D022 NbPd3: calculated and measured properties

### Lattice constant a
| source | value | notes |
|---|---|---|
| PBE | 3.93 Å | calculated |
| r2SCAN | 3.901 Å | calculated |
| PBEsol | 3.877 Å | calculated |
| measured | 3.895 Å | diffraction |
| measured | 3.87 Å | diffraction |

### Lattice constant c
| source | value | notes |
|---|---|---|
| PBE | 8.068 Å | calculated |
| PBEsol | 7.962 Å | calculated |
| r2SCAN | 8.027 Å | calculated |
| measured | 7.913 Å | diffraction |
| measured | 7.96 Å | diffraction |

### Volume
| source | value | notes |
|---|---|---|
| r2SCAN | 15.27 Å³/atom | calculated |
| r²SCAN-L | 15.55 Å³/atom | calculated |
| rev-vdW-DF2 | 15.4 Å³/atom | calculated |
| r²SCAN+rVV10 | 15.1 Å³/atom | calculated |
| r²SCAN+SOC | 15.27 Å³/atom | calculated |
| PBEsol | 14.96 Å³/atom | calculated |
| SOGGA | 14.8 Å³/atom | calculated |
| SevenNet-0 (machine-learned potential) | 15.76 Å³/atom | calculated |
| PBE | 15.58 Å³/atom | calculated |
| SCAN | 15.1 Å³/atom | calculated |
| LDA | 14.62 Å³/atom | calculated |
| vdW-DF3-opt1 | 15.17 Å³/atom | calculated |
| HSE06 | 15.12 Å³/atom | calculated |
| PBE+rVV10L | 15.39 Å³/atom | calculated |
| measured | 14.90 Å³/atom | diffraction |
| measured | 15.01 Å³/atom | diffraction |